DFT results

DFT (LDA) run on rhombohedral Al2BiScO6 [R3], neutral missing Bi atom (VBi), 40 atoms per supercell finished: theoretical max. energy gap near E_F = 3.508 eV, theoretical energy gap between occupied and unoccupied states = 0.000 eV
DFT-HSE06 run on In2Ga3AlN6 [Pm], neutral Al-on-Ga antisite (site 3 of 3), 24-atom cell finished: theoretical max. energy gap near E_F = 1.741 eV, theoretical energy gap between occupied and unoccupied states = 1.741 eV
DFT-PBE run on trigonal GeSi2 [P-3m1] finished: theoretical max. energy gap near E_F = 0.488 eV, theoretical energy gap between occupied and unoccupied states = 0.488 eV
LAK run on tetragonal ordered Hf0.5Ti0.5O2 [P-421m], neutral native O interstitial (O_i), 24 atoms per supercell finished: theoretical max. energy gap near E_F = 3.119 eV, theoretical energy gap between occupied and unoccupied states = 3.119 eV; vs measured: Hf0.5Ti0.5O2 (orthorhombic, Pbcn): optical gap 3.42 eV (nanostructure, nanocrystalline sputtered film, allowed indirect transition, optical transmission)
PBE0@PBE run on C3Si3N8 [Pm] finished: theoretical max. energy gap near E_F = 4.568 eV, theoretical energy gap between occupied and unoccupied states = 4.568 eV
PBE0 run on TiSiC2 [P63mc], Zr substituting for Ti, 1 in 8 finished: theoretical max. energy gap near E_F = 2.601 eV, theoretical energy gap between occupied and unoccupied states = 2.601 eV
PBE+D3(BJ) run on GaSe, neutral missing Se atom (VSe) in a sheet, 36 atoms per supercell finished: theoretical max. energy gap near E_F = 0.791 eV, theoretical energy gap between occupied and unoccupied states = 0.791 eV
DFT (LDA) run on HfTiCl8 [P2], V substituting for Ti, 1 in 4 finished: theoretical max. energy gap near E_F = 1.383 eV, theoretical energy gap between occupied and unoccupied states = 0.000 eV
TPSS run on tetragonal GaSr2SbO6 [P4/mbm] finished: theoretical max. energy gap near E_F = 0.988 eV, theoretical energy gap between occupied and unoccupied states = 0.988 eV; vs measured: GaSr2SbO6 (B-site ordered tetragonal double perovskite, I4/m): band gap 3.83 eV (powder, 300 K, diffuse reflectance)
DFT-r2SCAN run on orthorhombic ordered Ga0.75Al0.25As0.75Sb0.25 [Amm2] finished: theoretical max. energy gap near E_F = 0.679 eV, theoretical energy gap between occupied and unoccupied states = 0.679 eV
HSE03 run on triclinic Zn4MgCaAs4 [P-1] finished: theoretical max. energy gap near E_F = 0.611 eV, theoretical energy gap between occupied and unoccupied states = 0.611 eV
DFT-HSE06 run on monoclinic ordered MgGa0.5Al1.5O4 [Cm], neutral missing O atom (VO) (site 8 of 8), 28 atoms per supercell finished: theoretical max. energy gap near E_F = 4.314 eV, theoretical energy gap between occupied and unoccupied states = 4.314 eV
DFT-PBEsol run on trigonal Zn2CdBeS4 [P3m1], neutral Zn-on-Cd antisite defect (ZnCd), 32 atoms per supercell finished: theoretical max. energy gap near E_F = 1.866 eV, theoretical energy gap between occupied and unoccupied states = 1.866 eV
DFT-r2SCAN run on triclinic Zn5CdTe6 [P1], neutral missing Te atom (VTe) (site 3 of 6), 24 atoms per supercell finished: theoretical max. energy gap near E_F = 1.554 eV, theoretical energy gap between occupied and unoccupied states = 1.554 eV
DFT (LDA) run on ScGaN2 [P-4m2], O substituting for N, 25% O finished: theoretical max. energy gap near E_F = 1.800 eV, theoretical energy gap between occupied and unoccupied states = 0.000 eV
PBE0 run on monoclinic TiSiN2O [Cc] finished: theoretical max. energy gap near E_F = 4.564 eV, theoretical energy gap between occupied and unoccupied states = 4.564 eV
HSE06@PBE run on In2GaAlO6 [R3], neutral Ga-on-Al antisite, 40-atom cell finished: theoretical max. energy gap near E_F = 3.431 eV, theoretical energy gap between occupied and unoccupied states = 3.431 eV
DFT-PBE run on rhombohedral ordered Mg0.2Zn0.8S0.6Se0.4 [R3m], Cl at the S position (ClS) (next to 1 Mg and 3 Zn), dopant: Cl, 11.1% finished: theoretical max. energy gap near E_F = 1.176 eV, theoretical energy gap between occupied and unoccupied states = 0.000 eV
HSE06@PBE run on Al6PAs2Sb3 [Pm], neutral As-on-Al antisite (site 4 of 6), 48-atom cell (remark: doubtful: the step to a band edge, which was taken from another method's bands, may not hold here) finished: theoretical max. energy gap near E_F = 0.870 eV, theoretical energy gap between occupied and unoccupied states = 0.870 eV
vdW-DF-C09 run on MgCd3S2Se2 [P3m1], Au substituting for Mg, 1 in 4 (remark: doubtful: the moment doesn't fit the electron count, so bands are partly filled on this k-mesh) finished: theoretical max. energy gap near E_F = 0.798 eV, theoretical energy gap between occupied and unoccupied states = 0.000 eV
DFT-r2SCAN run on rhombohedral ZnMnO3 [R32], La at the Mn position (LaMn), on 1 of 8 sublattice sites finished: theoretical max. energy gap near E_F = 1.493 eV, theoretical energy gap between occupied and unoccupied states = 0.000 eV
HSE06@PBE run on trigonal ordered Mg0.5Zn0.5O [P3m1] finished: theoretical max. energy gap near E_F = 3.438 eV, theoretical energy gap between occupied and unoccupied states = 3.438 eV; vs measured: Mg0.5Zn0.5O (alloy, P63mc): band gap 4.5 eV (film)
PBE0@PBE run on triclinic AlGa5P3As3 [P1] finished: theoretical max. energy gap near E_F = 2.620 eV, theoretical energy gap between occupied and unoccupied states = 2.620 eV
PBE0 run on rutile-type NiF2, S at the F position (SF), (001)-oriented, in-plane biaxial strain of -0.8%, 1 of 16 sites doped finished: theoretical max. energy gap near E_F = 2.743 eV, theoretical energy gap between occupied and unoccupied states = 2.743 eV, total magnetic moment per cell = 1 μ_B, largest on-site spin moment = 1.752 μ_B; vs measured: undoped NiF2 (P42/mnm): band gap 9.0 eV
SCAN run on alpha-quartz SiO2 [P3121] finished: theoretical max. energy gap near E_F = 6.407 eV, theoretical energy gap between occupied and unoccupied states = 6.407 eV; vs measured: band gap 9.0 eV (quartz, approximate)
DFT-PBE run on trigonal SnPb2S2Se [P3m1], +1% biaxial strain in the (0001) plane finished: theoretical max. energy gap near E_F = 0.263 eV, theoretical energy gap between occupied and unoccupied states = 0.263 eV
DFT-PBEsol run on rhombohedral ordered Cd0.5Zn0.5S0.5Se0.5 [R3m], neutral Zn-on-Cd antisite defect (ZnCd), 28 atoms per supercell finished: theoretical max. energy gap near E_F = 1.078 eV, theoretical energy gap between occupied and unoccupied states = 1.078 eV; vs measured: Cd0.5Zn0.5S0.5Se0.5 (wurtzite, P63mc): band gap 2.43 eV (film, 300 K, optical transmission)
DFT-r2SCAN run on Na2TaO3 [C2/m], Ca substituting for Na (site 2 of 3), 1 in 12 finished: theoretical max. energy gap near E_F = 2.548 eV, theoretical energy gap between occupied and unoccupied states = 0.000 eV
DFT-HSE06 run on hexagonal Ti3Si3N8 [P-6], B at the Si position (BSi), on 1 of 9 sublattice sites finished: theoretical max. energy gap near E_F = 2.303 eV, theoretical energy gap between occupied and unoccupied states = 0.287 eV, total magnetic moment per cell = 1 μ_B, largest on-site spin moment = 0.403 μ_B
DFT-PBE run on hexagonal ordered W0.25Mo0.75Se2 [P-6m2] finished: theoretical max. energy gap near E_F = 0.868 eV, theoretical energy gap between occupied and unoccupied states = 0.868 eV
r2SCAN+rVV10 run on monoclinic AlB3N4 [Pm] finished: theoretical max. energy gap near E_F = 3.322 eV, theoretical energy gap between occupied and unoccupied states = 3.322 eV
PBEsol0 run on triclinic Bi3SbSeTe5 [P1] finished: theoretical max. energy gap near E_F = 1.065 eV, theoretical energy gap between occupied and unoccupied states = 1.065 eV